Within GGA-PBEsol, tetragonal W₂B in #140 (at 3 GPa) is found to have a V/N of 12.0 Å3/atom. As measured, W2B (I4/mcm) at ambient pressure has a volume of 12.26 Å³/atom (diffraction).
Cu2AuIn in P4/mmm was studied in AM05, where its V/N equals 15.1 Å3/atom.